[DFT-PBEsol] ordered Hf0.5Zr0.5SiO4 in I-4m2: calculated smallest direct gap = 5.165 eV
[DFT-HSE06] A-type Y2O3 in P-3m1: calculated smallest direct gap = 6.190 eV [expt.: Y2O3 (Ia-3): band gap = 5.5 eV]
[PBE+U] Ba2VIrO6 in Fm-3m: lattice constant a = 8.014 Å
[PBE+D3(BJ)] β-Ga2O3 in C2/m, -1% (100) biaxial strain: calculated band gap = 2.3 eV [expt.: unstrained Ga2O3 (β, C2/m): band gap = 5.0 eV]
[DFT (LDA)] CsMnI3 in P63/mmc: hole mass (harmonic mean over directions) = 2.371 m_e, largest spin moment on one atom = 4.167 μB [expt.: ordered moment = 3.7 μB (powder, for Mn, neutron diffraction)]
[LAK] NaKNiF4 in I4mm, +2.4% (001) biaxial strain: largest spin moment on one atom = 1.791 μB
[DFT-PBE] ordered Sn0.75Si0.25O2 in R-3: elastic constant C13 = 88.55 GPa, elastic constant C33 = 383.5 GPa, elastic constant C44 = 83.31 GPa, Poisson's ratio (Hill average) = 0.274, longitudinal speed of sound in a polycrystal = 7.045 km/s, transverse speed of sound in a polycrystal = 3.933 km/s
[DFT-r2SCAN] ZnTe, +3% (001) biaxial strain, out-of-plane dimension fixed: energy relative to the unstrained cell = 16.71 meV/atom, mean in-plane stress, positive in tension = 2.871 GPa
[DFT-PBEsol] B2 RuAl in Pm-3m, -2.4% uniaxial strain parallel to [110]: density of states within about 0.2 eV of the Fermi level = 0.758 states/eV per atom, mean Fermi velocity = 5.763 10⁵ m/s, energy relative to the unstrained cell = 7.613 meV/atom, uniaxial stress, positive in tension = -7.643 GPa
[DFT (LDA)] GaAlNP in P3m1: volume = 15 Å³ per atom
[DFT-PBE] Si2CGe in P3m1: energy of formation = 0.3 eV per atom
[r2SCAN+SOC] BaPbHf2O6 in P4/mmm, -0.8% (001) biaxial strain: volume = 14 Å³ per atom
[DFT-PBE] Hf2Ti2CN3 in R3m: lattice constant a = 3.143 Å, lattice constant c = 30.58 Å, density = 9.647 g/cm³, mean distance to the nearest neighbour = 2.199 Å, shortest distance from C to its first shell of neighbours = 2.167 Å, longest distance from C to its first shell of neighbours = 2.254 Å
[DFT-PBEsol] zinc-blende TaC: energy of formation = 0.0 eV per atom [expt.: TaC (phase not stated): formation enthalpy = -144.1 kJ/mol (single crystal, 298.15 K, extrapolated to x = 1 from TaC_x data, oxygen bomb calorimetry)]
[DFT-r2SCAN] HfGeZrTiO8 in I-4, +1.6% (001) biaxial strain: hole mass (harmonic mean over directions) = 2.319 m_e, energy relative to the unstrained cell = 7.395 meV/atom, mean in-plane stress, positive in tension = 7.422 GPa
[DFT-PBEsol] ordered Hf0.25Ti0.75O2 in C2/m, +3% uniaxial strain parallel to [010]: longest distance from Hf to its first shell of neighbours = 2.075 Å, mean transverse strain = -1.013 %
[DFT-HSE06] ordered Al0.5In0.5N in P4/nmm: calculated smallest direct gap = 2.642 eV [expt.: Al0.5In0.5N (alloy, wurtzite, P63mc): optical gap = 2.56 eV (film, sputtered on sapphire, degenerate n-type 10^20-10^21 cm-3, Burstein-Moss shifted)]
[DFT-r2SCAN] BaSrTi2O6 in Fm-3m, +1.5% biaxial strain in the (001) plane: volume = 13 Å³ per atom
[DFT-PBE] ordered Nb0.5Ta0.5Mo in Fm-3m: energy of formation = -0.2 eV per atom
[DFT-PBEsol] Pt3PdSi2 in Amm2, +2% (010) biaxial strain: volume = 14 Å³ per atom
[SCAN] MoRu2IrO8 in Pmmm (remark: doubtful: it includes the strain energy of another functional's geometry): energy of formation = -1.4 eV per atom
[PBE+D3(BJ)] ordered Mo0.75W0.25S1.5Se0.5 in P3m1: calculated smallest direct gap = 0.973 eV
[PET-OMat-S (machine-learned potential)] Au4CuIn2Sn in Pmm2, at 12 GPa: volume = 18 Å³ per atom
[PET-OMat-S (machine-learned potential)] Fe3CoPt3Ni5 in Pmmm, +0.75% shear strain between [001] and [100]: energy relative to the unstrained cell = 0.315 meV/atom, shear stress = 1.118 GPa